DFT (r2SCAN) predicts that Ag$_3$Cu$_3$Sn$_2$ (P$\bar{6}$m2) (-1.2% uniaxial strain along [1-100]) has a lattice parameter a of 5.795 Å, a lattice parameter c of 4.512 Å, a crystal density of 9.437 g/cm3, a mean nearest-neighbour distance of 2.792 Å, a min. Sn–1NN distance of 2.833 Å and a maximum distance from Sn to its first-shell neighbors of 2.933 Å. DFT (PBE) predicts that Ag$_2$PbSnTe$_4$ (I$\bar{4}$) (-0.8% biaxial strain in the (001) plane) has a mean atomic volume of 38.3 Å³/atom. MACE-MPA-0 (machine-learned potential) predicts that bismuth(III) oxide (Bi$_2$O$_3$) (P4$_2$/mcm) has a mean atomic volume of 17.7 Å³/atom. Experiment gives Bi2O3 (P-421c) a volume of 16.88 Å³/atom (diffraction). DFT (PBEsol) predicts that Ag (R-3m) (+3% uniaxial strain along [1-100]) (remark: doubtful) has a strain-induced change in total energy of 4.943 meV atom⁻¹.